{"formula": "chromous orthosilicate", "sg": "No. 70", "experimental value": "a = 5.701, b = 9.585, c = 11.165 Å (diffraction, on the paper's own axes)", "xc": "PBE0", "lattice constant a [Å]": 5.666, "b lattice parameter [Å]": 9.862, "lattice constant c [Å]": 11.149}
{"formula": "uranium tetraboride", "sg": "No. 127", "experimental value": "a = 7.08, c = 3.978 Å (ThB4 type, X-ray diffraction)", "xc": "RPBE", "lattice constant a [Å]": 7.076, "lattice constant c [Å]": 3.983}
{"formula": "CuAl2-type iron digermanide", "experimental value": "a = 5.911, c = 4.951 Å (CuAl2 type)", "xc": "r2SCAN+D3", "lattice constant a [Å]": 5.868, "lattice constant c [Å]": 4.879}
{"formula": "alpha-titanium silicocarbide", "experimental value": "a = 3.074, c = 17.68 Å (diffraction)", "xc": "OFR2", "lattice constant a [Å]": 3.062, "lattice constant c [Å]": 17.602}
{"formula": "Gd4GaSbS9", "sg": "No. 41", "experimental value": "a = 13.573, b = 13.896, c = 14.098 Å (293 K, diffraction, on the paper's own axes)", "xc": "rVV10", "lattice constant a [Å]": 13.721, "b lattice parameter [Å]": 14.061, "lattice constant c [Å]": 14.258}
{"formula": "RbCuZrS3", "sg": "No. 63", "experimental value": "a = 3.76 Å (single crystal, 293 K, single-crystal X-ray diffraction, on the paper's own axes)", "xc": "r2SCAN", "lattice constant a [Å]": 3.771, "b lattice parameter [Å]": 14.789, "lattice constant c [Å]": 9.831}
{"formula": "defect chalcopyrite HgIn2Te4", "sg": "I-4", "experimental value": "a = 6.186, c = 12.37 Å (defect chalcopyrite, 298 K, structure assignment uncertain)", "xc": "r2SCAN", "lattice constant a [Å]": 6.356, "lattice constant c [Å]": 12.567}
{"formula": "EuZn2P2", "sg": "No. 164", "experimental value": "a = 4.087 Å (trigonal CaAl2Si2-type, experimental lattice parameter from earlier work)", "xc": "revPBE", "lattice constant a [Å]": 4.121, "lattice constant c [Å]": 6.938}
{"formula": "olivine lithium ferrophosphate", "experimental value": "a = 10.337, b = 6.011, c = 4.695 Å (olivine, Pnma setting, X-ray powder diffraction, on the paper's own axes)", "xc": "r2SCAN0", "lattice constant a [Å]": 10.254, "b lattice parameter [Å]": 5.971, "lattice constant c [Å]": 4.653}
{"formula": "hcp gadolinium metal", "sg": "No. 194", "experimental value": "a = 3.634, c = 5.781 Å (hcp)", "xc": "vdW-DF3-opt2", "lattice constant a [Å]": 3.570, "lattice constant c [Å]": 5.691}
{"formula": "L21 Pd2ZrAl", "experimental value": "a = 6.39 Å (L2_1, polycrystal, powder XRD Rietveld)", "xc": "r2SCAN", "lattice constant a [Å]": 6.423}
{"formula": "tetragonal thallium indium telluride", "sg": "No. 140", "experimental value": "a = 8.494 Å", "xc": "PBE", "lattice constant a [Å]": 8.712, "lattice constant c [Å]": 7.313}
{"formula": "BaTe4O9", "sg": "No. 15", "xc": "BLYP", "lattice constant a [Å]": 21.026, "b lattice parameter [Å]": 4.684, "lattice constant c [Å]": 23.912, "lattice parameter β [deg]": 112.17}
{"formula": "praseodymium monoarsenide", "sg": "No. 225", "experimental value": "a = 6 Å (NaCl type (B1))", "xc": "revTPSS", "lattice constant a [Å]": 6.043}
{"formula": "rutile iridium dioxide", "experimental value": "a = 4.505, c = 3.159 Å (powder)", "xc": "r2SCAN", "lattice constant a [Å]": 4.488, "lattice constant c [Å]": 3.163}
{"formula": "Tl4Nb2S11", "sg": "No. 2", "xc": "optB88-vdW", "lattice constant a [Å]": 7.866, "b lattice parameter [Å]": 8.903, "lattice constant c [Å]": 13.353, "lattice angle α [deg]": 72.40, "lattice parameter β [deg]": 88.88, "interaxial angle gamma [deg]": 85.99}